DFT results

We ran PBEsol with ACBN0's U's on BiCu3S3 [P212121] (geometry optimized with r2SCAN) and found that its calculated bandgap energy is 1.5 eV. Measurements on it find an optical gap of 1.2 eV (direct forbidden Tauc fit, optical absorption).

We ran revPBE on zinc blende manganese sulfide and found that its calculated bandgap energy is 1.4 eV.

We ran HSE on kesterite-type copper zinc germanium sulfide (geometry optimized with r2SCAN) and found that its calculated bandgap energy is 1.9 eV. Experimentally, it has a band gap of 2.11 eV (10 K, optical transmission).

When alpha′-NaV2O5 is calculated with r²SCANh, the calculated bandgap energy is 1.4 eV. Experimentally, it has an optical gap of 0.9 eV (single crystal, 300 K, ellipsometry).